Simulation summary

Compound  Space group  Case  Method  Remark  Result  lab value
AlAsGa₂Sb₂  Imm2  (100) surface plane, 6.4 Å film  PBE  -  VBM depth below vacuum 4.70 eV  -
ZrTiSe4  P2/m  sheet, 1 layer  LDA  doubtful  DOS near EF (about ±0.2 eV) 0.181 states/eV per atom  -
Ta3Ge4Si2  C222  (001) surface, 20.0 Å film  PBE  -  DOS near EF (about ±0.2 eV) 0.553 states/eV per atom  -
Al₄As₅Ga  Imm2  -  PBE  -  a 4.062 Å; lattice parameter b 20.30 Å; c-axis lattice parameter 5.739 Å; mass per unit volume 3.875 g/cm³; average nearest-neighbour interatomic distance 2.484 Å; shortest interatomic distance 2.481 Å  -
AsPTa₂  Imm2  (010) surface plane, 6.7 Å film  r2SCAN  doubtful: it includes the strain energy of another functional's geometry  surface energy per unit area 2.63 J/m2  -
WMo3Se4Te4  P3m1  Bi substituting for Te (site 1 of 4), 1 in 12  optB88-vdW  doubtful  total magnetization of the cell 0.000 μ_B; largest on-site spin moment 0.000 μ_B  -
orthorhombic AgInS₂  -  (110) surface plane, 10.6 Å film  PBEsol  -  surface energy per unit area 0.51 J/m2  -
HfZrO4  I41/a  (110) surface, 5.4 Å film  HSE06@PBE  -  computed lowest direct bandgap 4.768 eV  -
S₃Sb₄Te₃  Cm  atomically thin sheet, 1 layer  HSE06@PBE  doubtful  EA 3.94 eV  -
SrZnNF  P4/nmm  (100) surface, 7.3 Å film  r2SCAN  -  VBM depth below vacuum 4.63 eV  -
CSi₂  P3m1  Vac_{C}[0] defect (site 2 of 2), 24-atom cell  PBE  -  average outward relaxation of the first-neighbor shell around the defect -0.099 Å; maximum host-atom displacement Δr_max 0.208 Å  -
Ge₂HfSi₂Ti  F222  (110) surface plane, 6.5 Å film  optB88-vdW  doubtful: it includes the strain energy of another functional's geometry  surface energy per unit area 1.58 J/m2  -
Ge₄S₃Te  -  atomically thin sheet  PBEsol  doubtful: it includes the strain energy of another functional's geometry  mixing energy relative to isostructural GeS and GeTe sheets 29.77 meV per atom  -
GeSi₇Ti₈  P2/m  Vac_{Si}[0] defect (site 2 of 5), 32-atom cell  r2SCAN  -  average outward relaxation of the first-neighbor shell around the defect -0.025 Å; maximum host-atom displacement Δr_max 0.157 Å  -
B2 CoFe  Pm3̄m  (110) surface plane, 12.1 Å film  PBE  doubtful  DOS near EF (about ±0.2 eV) 0.605 states/eV per atom  -
tetragonal ZrOS  P4/nmm  (100) surface, 7.2 Å film  LDA  -  EA 4.41 eV  -
CdHg₂S₈Zn₅  Pm  -  LDA  -  average distance from Hg to its 4 nearest neighbors 2.495 Å; average distance from Cd to its 4 nearest neighbors 2.475 Å  -
Si  -  -  PBEsol  -  modulus of rigidity (Hill average) 61.63 GPa; Young's modulus E in the Hill approximation 151.7 GPa; second-order elastic constant C11 156.5 GPa; second-order elastic constant C12 62.42 GPa; second-order elastic constant C44 73.86 GPa; polycrystalline Poisson's ratio ν (Hill average) 0.230  shear modulus = 66.5 GPa, Young's modulus = 160 GPa (roughly), C11 = 165 GPa (293 K), C12 = 65 GPa (298 K), C44 = 80 GPa (cubic, single crystal, 298 K, adiabatic), Poisson's ratio = 0.28 (298 K)
SSeZr  P3m1  S_{Se}[0] defect (site 2 of 3), 36-atom cell  r²SCAN+D3(BJ)  -  average outward relaxation of the first-neighbor shell around the defect -0.025 Å; maximum host-atom displacement Δr_max 0.027 Å  -
zinc-blende CdS  F4̄3m  (110) surface plane, 10.3 Å film  WC  doubtful: it includes the strain energy of another functional's geometry  surface energy per unit area 0.51 J/m2  -
SiTi  Cmmm  (010) surface plane, 4.1 Å film  LDA (VWN)  -  DOS near EF (about ±0.2 eV) 0.567 states/eV per atom  -
SSe₇W₄  Pm  Vac_{Se}[0] defect (site 3 of 7), 24-atom cell  HSE06@PBE  -  computed largest spacing between adjacent energy levels near the Fermi level 0.917 eV; computed E_LUMO − E_HOMO 0.917 eV  -
Al₂B₂NP₃  Fmm2  -  PBEsol  -  mass per unit volume 2.828 g/cm³; average nearest-neighbour interatomic distance 1.864 Å; a 6.568 Å; lattice parameter b 6.680 Å; c-axis lattice parameter 9.770 Å; average distance from N to its 4 nearest neighbors 1.776 Å  -
Co₂NiSi₆  I4/mmm  -  LDA  -  DOS near EF (about ±0.2 eV) 0.263 states/eV per atom  -
CsI₂Rb  -  (112̄0)-oriented film, about 11 Å thick ({110} on the underlying cubic axes), with Na for the outermost Rb  PBE  -  average nearest-neighbour interatomic distance 3.401 Å; vertical distance between the top and bottom atoms 8.116 Å; distance from a substituted site to the nearest host atom in the film 3.193 Å  -
Al₆As₇Ga  Cm  As_{Al}[0] defect (site 3 of 6), 42-atom cell  r2SCAN  doubtful  computed largest spacing between adjacent energy levels near the Fermi level 0.559 eV  -
AsCeGaNi₂  I4mm  (100) surface plane, 6.1 Å film  r2SCAN  doubtful: it includes the strain energy of another functional's geometry  surface energy per unit area 1.52 J/m2  -
HfSn2Se6  C2/m  sheet, 1 layer  PET-OMat-S+D3(BJ) (machine-learned potential)  -  cleaving energy 0.36 J/m2  -
AsIn₃P₂  Imm2  Vac_{As}[0] defect, 30-atom cell, from the pure elements  PBE  doubtful: it includes the strain energy of another functional's geometry  formation energy 2.10 eV  -
AlGaP₂  R3m  -  PBEsol  -  atomic volume 20.3 Å³ per atom  -
Ge₂MgO₆Zn  R3  Mg_{Ge}[0] defect (site 2 of 2), 40-atom cell  PBE  -  average outward relaxation of the first-neighbor shell around the defect 0.122 Å; maximum host-atom displacement Δr_max 0.252 Å  -
Pb₂SSe  R3̄m  (112̄0) surface plane, 4.3 Å film  HSE06  -  VBM depth below vacuum 5.29 eV  -